Simulation summary

HfPtSSe3 [P3m1] by PBE+D3(BJ) → density of states within about 0.2 eV of the Fermi level 0.107 states/eV per atom, shear modulus (Hill average) 28.39 GPa, Young's modulus (Hill average) 69.30 GPa, elastic constant C11 138.6 GPa, elastic constant C12 35.84 GPa, elastic constant C13 16.17 GPa
Ta2O5 [Cmmm], -2.4% biaxial strain in the (001) plane by LDA → volume 12.8 Å³ per atom [observed: unstrained Ta2O5 (Pmmm): volume 12.73 Å³/atom (diffraction)]
WC-type molybdenum phosphide, +2% (0001) biaxial strain by PBEsol → density of states within about 0.2 eV of the Fermi level 0.440 states/eV per atom, mean Fermi velocity 5.676 10⁵ m/s, energy relative to the unstrained cell 13.11 meV/atom, mean in-plane stress, positive in tension 7.428 GPa
CoAg3 [Pmmm] by MACE-MPA-0 (machine-learned potential) → bulk modulus 99 GPa
CrVS₄ [No. 187], [112̄0], [0001] shear strain component = +2.25% by PBE+D3(BJ) → mean distance to the nearest neighbour 2.309 Å, shortest distance from Cr to its first shell of neighbours 2.292 Å, longest distance from Cr to its first shell of neighbours 2.294 Å
HfSn₃O₆ [No. 123] by PBEsol → density 7.727 g/cm³, mean distance to the nearest neighbour 2.199 Å, lattice constant a 4.089 Å, lattice constant c 8.103 Å, mean distance from the Hf site to its 6 nearest neighbours 2.043 Å
MgCd₂ZnTe₄ [No. 8], -1% (001) biaxial strain by PBE → lattice constant a 15.05 Å, lattice constant b 4.535 Å, lattice constant c 8.031 Å, density 5.065 g/cm³, mean distance to the nearest neighbour 2.755 Å, shortest distance from Cd to its first shell of neighbours 2.835 Å
MgPtAs₂ [No. 160] by PBE → computed band gap 0.00 eV
PbSrZr₂O₆ [No. 38] by PBEsol → energy of formation -2.93 eV per atom
Mg3Sn [P63/mmc] by PET-OMat-S (machine-learned potential) → volume 22.7 Å³ per atom
TiWAl [P-6m2] by PET-OMat-S (machine-learned potential) → lowest optical phonon at the zone centre (negative if imaginary) -127.2 cm⁻¹
YGaAl₂N₄ [No. 47] by PBEsol → energy of formation -0.95 eV per atom
Mn₂IrPd [No. 12], +2% (001) biaxial strain by TPSS → net moment 0.00 μB per atom
Ti₈C₅ [No. 166] by PBE → lattice constant a 6.134 Å, lattice constant c 14.88 Å, density 4.553 g/cm³, mean distance to the nearest neighbour 2.116 Å [observed: a = 6.115, c = 14.9 Å (trigonal ordered)]
KRu₄O₈ [No. 87] by SCAN → density of states within about 0.4 eV of the Fermi level 0.573 states/eV per atom
SrAsFeReO₆ [No. 146] by PET-OMat-S (machine-learned potential) → elastic constant C44 20.72 GPa
Ru₂Co₄InAl [No. 166] by LDA → computed band gap 0.00 eV
CsEuI3 [P63/mmc] by PBE+U → volume 53.1 Å³ per atom
TiCr₃Al₂C₂ [No. 156], [11̄00], [112̄0] shear strain component = +1.12% by PBE → density of states within about 0.2 eV of the Fermi level 0.607 states/eV per atom
W₄Te₃S₅, 2D form, +1.5% in-plane biaxial strain by PET-OMat-S (machine-learned potential) → energy relative to the unstrained cell 5.306 meV/atom, mean in-plane stress, positive in tension 1.647 N/m
MnBiSbSe₄, 2D form by LAK (remark: doubtful) → electron affinity 4.00 eV
AuZr2 [I4/mmm] by LDA → volume 20.0 Å³ per atom [observed: volume 20.52 Å³/atom (diffraction)]
GeSiO₄ [No. 65], [001], [010] shear strain component = +3% by r2SCAN → static permittivity 11.8
MnFeCo₃Ni₃ [No. 99], uniaxial [001] strain of +1.5% by PBEsol → density of states within about 0.2 eV of the Fermi level 1.239 states/eV per atom, spin polarisation near the Fermi level -2.27 %, largest spin moment on one atom 2.645 μB, energy relative to the unstrained cell 1.295 meV/atom, uniaxial stress, positive in tension 2.341 GPa